DFT results

compound	symmetry	system	theory	remark	result	experimental value
tetragonal In5 Ti4 Zn1	#123	-	r2SCAN meta-GGA	-	density of states within about 0.2 eV of the Fermi level 0.708 states/eV per atom	-
tetragonal Co1 Ge1 Ni2	#123	-	v2-sregTM	-	density of states within about 0.2 eV of the Fermi level 0.457 states/eV per atom; mean Fermi velocity 2.021 10⁵ m/s; spin polarisation near the Fermi level -48.12 %; largest spin moment on one atom 0.776 μB	-
monoclinic Ca3 Ge6 Mg1	#6	-	r2SCAN meta-GGA	-	density of states within about 0.2 eV of the Fermi level 0.153 states/eV per atom	-
Sc3Ni2Ag	P4/mmm	on the lattice of Sc3Pd2Ag	r2SCAN meta-GGA	-	density of states within about 0.2 eV of the Fermi level 0.737 states/eV per atom; shear modulus (Hill average) 32.20 GPa; Young's modulus (Hill average) 83.75 GPa; elastic constant C11 119.0 GPa; elastic constant C12 47.36 GPa; elastic constant C13 46.61 GPa	-
B2 RhAl	-	+1.5% (001) biaxial strain, out-of-plane dimension fixed	DFT (PBEsol)	-	density of states within about 0.2 eV of the Fermi level 0.353 states/eV per atom; mean Fermi velocity 4.864 10⁵ m/s; energy relative to the unstrained cell 8.270 meV/atom; mean in-plane stress, positive in tension 6.634 GPa	-
orthorhombic Al1 As1 In2 Sb2	#22	uniaxial strain ∥ [001]: +2%	BEEF-vdW	-	density of states within about 0.2 eV of the Fermi level 0.411 states/eV per atom	-
orthorhombic Cd1 S2 Sn1	#38	-	r2SCAN+rVV10	-	density of states within about 0.2 eV of the Fermi level 0.147 states/eV per atom; mean Fermi velocity 4.135 10⁵ m/s	-
tetragonal Ba2 Ge1 Pt4 Sb3	#115	-	OFR2	doubtful	density of states within about 0.2 eV of the Fermi level 0.561 states/eV per atom	-
Co2SiGe	P21	on the lattice of Ru2SiGe	HISS	-	density of states within about 0.2 eV of the Fermi level 0.111 states/eV per atom	-
L12 Fe3Pt	Pm-3m	+0.5% biaxial strain in the (111) plane	DFT (PBEsol)	-	density of states within about 0.2 eV of the Fermi level 1.113 states/eV per atom; mean Fermi velocity 3.172 10⁵ m/s; spin polarisation near the Fermi level -48.78 %; largest spin moment on one atom 2.703 μB; energy relative to the unstrained cell 0.448 meV/atom; mean in-plane stress, positive in tension 1.669 GPa	unstrained Fe3Pt (Pm-3m): ordered moment = 2.7 μB (for Fe)
rhombohedral Al1 O3 Ti1	#148	-	r2SCAN-L	-	density of states within about 0.2 eV of the Fermi level 0.406 states/eV per atom; spin polarisation near the Fermi level 100 %; largest spin moment on one atom 0.851 μB	-
trigonal S2 Se4 V1 Zr2	#156	-	mBEEF	-	density of states within about 0.2 eV of the Fermi level 0.229 states/eV per atom; spin polarisation near the Fermi level 81.14 %; largest spin moment on one atom 1.658 μB	-
hexagonal Al3 Hf3 Ni1 Pt2	#189	uniaxial strain ∥ [0001]: +0.8%	MS-PBEl	-	density of states within about 0.2 eV of the Fermi level 0.323 states/eV per atom; energy relative to the unstrained cell 0.414 meV/atom; uniaxial stress, positive in tension 0.687 GPa	-
orthorhombic Co2 Fe3 Mn1 Ni2	#38	P = 10 GPa	r2SCAN meta-GGA	-	density of states within about 0.2 eV of the Fermi level 0.820 states/eV per atom; spin polarisation near the Fermi level -57.69 %; largest spin moment on one atom 3.101 μB	-
rhombohedral Al2 As1 P4 Sb3	#160	-	r2SCAN meta-GGA	-	density of states within about 0.2 eV of the Fermi level 0.084 states/eV per atom	-
Y2Zn2Co	Immm	at 15 GPa	AM05	-	density of states within about 0.2 eV of the Fermi level 0.586 states/eV per atom	-
rhombohedral Au2 Ga2 La1 Mg2	#166	lattice parameters set to Mg₂HfAu₂Ga₂ values	DFT-LDA	-	density of states within about 0.2 eV of the Fermi level 0.565 states/eV per atom	-
tetragonal Au1 Ru5	#123	-	revTPSS	-	density of states within about 0.2 eV of the Fermi level 1.111 states/eV per atom	-
tetragonal Pd2 Si1	#139	shear strain of +1.12% between the [100] and [001] directions	SCAN	-	density of states within about 0.2 eV of the Fermi level 0.334 states/eV per atom	-
tetragonal Fe2 Mn1 Ni5 Pt2	#99	-	r2SCAN+rVV10	-	density of states within about 0.2 eV of the Fermi level 0.946 states/eV per atom; spin polarisation near the Fermi level -62.87 %; largest spin moment on one atom 3.645 μB	-
tetragonal La1 Pd6 Zr1	#123	-	HSE06 hybrid DFT	-	density of states within about 0.2 eV of the Fermi level 0.160 states/eV per atom	-
TiCo4Al3	P4/mmm	+2.4% biaxial strain in the (110) plane, other dimensions held	r2SCAN meta-GGA	doubtful: the average over energy may be far from the value at the Fermi level itself, and can even change the other way	density of states within about 0.2 eV of the Fermi level 0.604 states/eV per atom	-
trigonal Ag3 Co5	#156	spin polarization neglected	vdW-DF	-	density of states within about 0.2 eV of the Fermi level 2.193 states/eV per atom	-
cubic Pd1 Pt1 Ta6	#200	[111] axis strained by +1.6%, remaining dimensions unchanged	r2SCAN meta-GGA	-	density of states within about 0.2 eV of the Fermi level 1.010 states/eV per atom; energy relative to the unstrained cell 4.472 meV/atom; uniaxial stress, positive in tension 5.128 GPa	-